When hafnium disulfide [Pbca, No. 61] is calculated with r²SCAN, the formation enthalpy is -1.70 eV/atom.
When As4CaMg5 [P-3m1, No. 164] is calculated with LAK (remark: doubtful: it includes the strain energy of another functional's geometry), the formation enthalpy is -0.81 eV/atom.
When ordered Mg0.75Cd0.25F2 [Immm, No. 71] is calculated with GGA-PBEsol, the formation enthalpy is -3.16 eV/atom.
We ran GGA-PBEsol on CaO6PbTi2 [Pmm2, No. 25] and found that its formation enthalpy is -2.82 eV/atom.
When LaMgRhSi2 [I-4m2, No. 119] is calculated with HSE, the formation enthalpy is -0.84 eV/atom.
We ran HSE on Ga3AlAs2Sb2 [Cmm2] (remark: doubtful: it includes the strain energy of another functional's geometry) and found that its formation enthalpy is -0.35 eV/atom.
When Au2In2Lu [I4/mmm, No. 139] is calculated with r²SCAN, the formation enthalpy is -0.48 eV/atom.
When CdPb2SnTe4 [P4mm, No. 99] is calculated with PET-OMat-S (machine-learned potential), the formation enthalpy is -0.34 eV/atom.
When In7NAs6 [R3m] is calculated with GGA-PBEsol, the formation enthalpy is -0.06 eV/atom.
We ran vdW-DF3-opt2 on magnesium silicide [P4/nmm, No. 129] and found that its formation enthalpy is -0.08 eV/atom. Experimentally, Mg2Si (Fm-3m) has a formation enthalpy of -0.23 eV/atom.
When MnRu3Sn8 [P422, No. 89] is calculated with MS2 (remark: doubtful: it includes the strain energy of another functional's geometry), the formation enthalpy is -0.23 eV/atom.
When S3Sn2Sr [I4/mmm, No. 139] is calculated with AM05, the formation enthalpy is -1.06 eV/atom.
When CuSn2 [Fm-3m, No. 225] is calculated with r²SCAN, the formation enthalpy is 0.09 eV/atom.
We ran RPA@r²SCAN on MgO4Sr3 [Cmmm, No. 65] and found that its formation enthalpy is -2.86 eV/atom.
We ran MACE-MPA-0+D3(BJ) (machine-learned potential) on SnAs [C2/m] and found that its formation enthalpy is -0.03 eV/atom.
We ran r²SCAN-L on TiCu2Ir [Fm-3m] and found that its formation enthalpy is -0.15 eV/atom.
We ran PET-MAD-S 1.6 (machine-learned potential) on CdPb4SnTe6 [P-3m1, No. 164] and found that its formation enthalpy is -0.47 eV/atom.
We ran HSE on Ti6ZnSb2 [P-62m] and found that its formation enthalpy is -0.41 eV/atom.
We ran PET-OMAD-S (machine-learned potential) on Sr3In2As4 [C2/m] and found that its formation enthalpy is -0.81 eV/atom.
We ran LDA on La2N2Ni [I4/mmm, No. 139] and found that its formation enthalpy is -1.34 eV/atom.
We ran r²SCAN on Ge4Si2W3 [C222, No. 21] and found that its formation enthalpy is 0.09 eV/atom.
We ran PET-OMat-S (machine-learned potential) on BrH3Sr2 [P-3m1, No. 164] and found that its formation enthalpy is -1.02 eV/atom.
When Ag2Al2Se3Te [C2, No. 5] is calculated with GGA-PBEsol, the formation enthalpy is -0.49 eV/atom.
We ran GGA-PBEsol on Co3GeIn2 [Cmmm, No. 65] and found that its formation enthalpy is 0.00 eV/atom.
We ran HSE on Al4FeHf3 [P4/mmm, No. 123] and found that its formation enthalpy is -0.24 eV/atom.
When Ni3RuSi2 [P4mm, No. 99] is calculated with r²SCAN, the formation enthalpy is -0.48 eV/atom.
We ran HSE on Ag2HgPbSe2Te2 [Fmm2, No. 42] (remark: doubtful: it includes the strain energy of another functional's geometry) and found that its formation enthalpy is -0.20 eV/atom.
When Ag2AlCdGaS8Zn3 [P1, No. 1] is calculated with GGA-PBEsol, the formation enthalpy is -0.71 eV/atom.
We ran BEEF-vdW on NbPd2 [Cmcm, No. 63] (remark: doubtful: it includes the strain energy of another functional's geometry) and found that its formation enthalpy is -0.34 eV/atom.
When La4N2Te3 [C2/c, No. 15] is calculated with rev-vdW-DF2 (remark: doubtful: it includes the strain energy of another functional's geometry), the formation enthalpy is -1.70 eV/atom.
When PtSi2Zr2 [Immm, No. 71] is calculated with LDA, the formation enthalpy is -1.12 eV/atom.
We ran HSE on HfTiNbGa [P4mm] and found that its formation enthalpy is -0.26 eV/atom.